Calculated properties

When TiSe2 (P-3m1) is measured, the volume is 21.60 Å³/atom (diffraction).
Task: estimate the PBE+D3 result for 1T-TiSe2 (space group P-3m1).
Answer: volume per atom 21 Å³/atom

Experimentally, NiYSb (F-43m) has a volume of 20.96 Å³/atom (diffraction).
Task: estimate the vdW-DF3-opt2 result for half-Heusler NiYSb.
Answer: volume per atom 21 Å³/atom

Experiment gives CdCu2GeS4 (Pmn21) a volume of 19.85 Å³/atom (diffraction).
Q: What does BEEF-vdW give for wurtzstannite CdCu2GeS4?
A: The volume per atom is 21 Å³/atom.

Experiment gives Nd10OSe14 (I41/acd) a volume of 25.10 Å³/atom (293 K, diffraction).
Task: estimate the MS2 result for tetragonal Nd10OSe14 (space group I41/acd).
Answer: volume per atom 25 Å³/atom

Measurements on InSb2S4Cl (C2/m) find a volume of 24.32 Å³/atom (293 K, diffraction).
Task: estimate the vdW-DF3-opt2 result for monoclinic InSb2S4Cl (space group C2/m).
Answer: volume per atom 24 Å³/atom

In the lab, ErPO4 (I41/amd) shows a volume of 11.73 Å³/atom (diffraction).
Task: estimate the PBE0 result for ErPO4 (space group I41/amd).
Answer: volume per atom 12 Å³/atom

Measurements on HfCs2F6 (P-3m1) find a volume of 19.65 Å³/atom (diffraction).
Q: What does r²SCAN+D4 give for trigonal HfCs2F6 (space group P-3m1)?
A: The volume per atom is 19 Å³/atom.

As measured, Bi3TeO9B (P63) has a volume of 13.97 Å³/atom (293 K, diffraction).
Task: estimate the BEEF-vdW result for hexagonal Bi3TeO9B (space group P63).
Answer: volume per atom 15 Å³/atom

When TiAu (Pm-3m) is measured, the volume is 17.23 Å³/atom (diffraction).
Task: estimate the vdW-DF3-opt2 result for B11 TiAu (space group P4/nmm).
Answer: volume per atom 17 Å³/atom

Measurements on SrS (Fm-3m) find a volume of 27.27 Å³/atom (diffraction).
Q: What does BEEF-vdW give for rock salt SrS (space group Fm-3m)?
A: The volume per atom is 28 Å³/atom.

Q: What does PBE0 give for orthorhombic Ru3Ba4O10 (space group Cmce)?
A: The volume per atom is 15 Å³/atom.

Q: What does revPBE+D3 give for defect chalcopyrite Ga2ZnSe4?
A: The volume per atom is 23 Å³/atom.